DFT results

In2Se2S in P6_1; r2SCAN+rVV10; volume: 27.7 Å³/atom
marcasite RuP2; DFT-r2SCAN; volume: 14.6 Å³/atom; vs lab value: volume 14.42 Å³/atom (diffraction)